Computed values

| Compound | Space group | System | Method | Volume [Å^3/atom] | measured |
|---|---|---|---|---|---|
| Cu-Ir-Ga compound Cu2IrGa | Fm-3m | P = 15 GPa | DFT (LDA) | 11.8 | - |
| HfZr4N5 | R-3m | -1% biaxial strain in the (0001) plane | PET-OMat-S (machine-learned potential) | 11.9 | - |
| Cu3Au-type Pt3Pb | - | - | optB88-vdW | 17.9 | volume = 16.71 Å³/atom (diffraction) |
| cubic SrZrO3 | Pm-3m | - | WC | 14.1 | SrZrO3 (Pnma): volume = 13.79 Å³/atom (diffraction) |
| ordered PbS0.75Te0.25 | Cm | P1-type order, 46% pairs of dissimilar atoms | DFT-PBE | 29.7 | - |
| In2GaAlN4 | Cm | +1.6% biaxial strain in the (001) plane | GFN1-xTB (tight binding) | 15.0 | - |
| indium copper oxide InCu3O2 | P2 | -1.2% strain applied along the [100] axis | PET-MAD-S 1.6 (machine-learned potential) | 15.2 | - |
| indium gallium nitride InGa2N3 | P63mc | +2% strain applied along the [11-20] axis | PET-OMat-S (machine-learned potential) | 13.3 | - |
| indium gallium aluminum antimonide InGaAlSb3 | P3m1 | - | PET-MAD-S 1.6 (machine-learned potential) | 31.1 | - |
| ordered HgS0.5Se0.5 | P3m1 | +0.5% strain applied along the [0001] axis | rev-vdW-DF2 | 28.7 | - |
| KNaH2S2 | Pm | under biaxial strain of -0.5% in the (001) plane | DFT-PBE | 21.6 | - |
| Pd2Ni2SiGe3 | Pm | under biaxial strain of +3.6% in the (001) plane | MACE-MPA-0 (machine-learned potential) | 15.1 | - |
| ordered Hg0.75Zn0.25Te | Cmmm | - | DFT-PBEsol | 26.1 | - |
| HfTiN2 | R3m | - | DFT-r2SCAN | 13.3 | - |
| strontium hafnium tin oxide Sr3Hf2SnO9 | P-3m1 | under biaxial strain of +1.6% in the (0001) plane | PET-OMAD-S (machine-learned potential) | 13.9 | - |
| Th2AlAu3 | P-6m2 | - | MACE-MPA-0 (machine-learned potential) | 23.1 | - |